First-principles data

HSE06 with spin-orbit coupling gives δ-Y₂S₃ (P2₁/m) (at the r2SCAN geometry) a computed band gap of 2.38 eV. Experiment gives it a band gap of 2.58 eV (monoclinic).
BLYP predicts that Li₂ZnGe (F4̄3m) has a formation energy of -0.35 eV/atom.
RPBE gives tetragonal CeC₂ a formation energy of -0.16 eV/atom. In experiments on it, the formation enthalpy is -97.1 kJ/mol (tetragonal, 298 K).
r2SCAN+D3 gives goslarite (ZnSO₄·7H₂O) a lattice constant a of 6.667 Å, a lattice constant b of 11.739 Å and a lattice constant c of 11.873 Å.
LAK gives SnP2S6 (R3) a formation energy of -0.35 eV/atom.
HSEsol gives BaEu₂ZnO₅ (Pnma) a lattice constant a of 12.387 Å, a lattice constant b of 5.717 Å and a lattice constant c of 7.114 Å. Experimentally, BaEu2ZnO5 (Pnma) has a = 12.536, b = 5.791, c = 7.179 Å (diffraction, on the paper's own axes).
optB88-vdW gives eitelite Na₂Mg(CO₃)₂ a volume of 10.5 Å³/atom. In the lab, it shows a volume of 10.52 Å³/atom (diffraction).
PBEsol gives Cs₂MgSn₃Se₈ (P2₁2₁2₁) a lattice constant a of 7.892 Å, a lattice constant b of 12.705 Å and a lattice constant c of 18.384 Å. In experiments on it, a = 7.905, b = 12.766, c = 18.474 Å (293 K, diffraction, on the paper's own axes).
optB88-vdW predicts that sulvanite Cu₃VS₄ (P4̄3m) has a lattice constant a of 5.402 Å. Measurements on it find a = 5.37 Å.
revTPSS predicts that FeSO₄ (Pnma) has a formation energy of -1.19 eV/atom. In experiments on FeSO4 (phase not stated), the formation enthalpy is -220.5 kcal/mol (298 K).
LAK predicts that LiEuPSe₄ (Ama2) has a spin moment of Eu of 6.89 μB.
r2SCAN+D4 gives W (Im3̄m) an isotropic shear modulus of 165 GPa, an isotropic Young's modulus of 424 GPa, an isotropic Poisson's ratio of 0.284, an elastic constant C11 of 565 GPa, an elastic constant C12 of 207 GPa and an elastic constant C13 of 207 GPa. When W (Im-3m) is measured, the shear modulus is 150 GPa, the Young's modulus is 390 GPa (fibre, tensile), the Poisson's ratio is 0.278 (treated as isotropic solid), the C11 is 523.3 GPa (single crystal, 300 K, adiabatic) and the C12 is 198 GPa (cubic, single crystal, 293 K).
PBEsol predicts that Rh₂Si (Pnma) has a net magnetic moment of 0.00 μB/atom.
LDA predicts that Pt₂Al₃ (P3̄m1) has a lattice constant a of 4.174 Å and a lattice constant c of 5.147 Å. As measured, Pt2Al3 (P-3m1) has a = 4.208, c = 5.172 Å (Ni2Al3 type).
PBE+D3 gives BaHo₂ZnO₅ (Pnma) an electronic permittivity of 4.55.
HSE06 gives CeMoO₄Cl (Pc) a spin moment of Ce of 0.95 μB and a spin moment of Mo of 0.00 μB.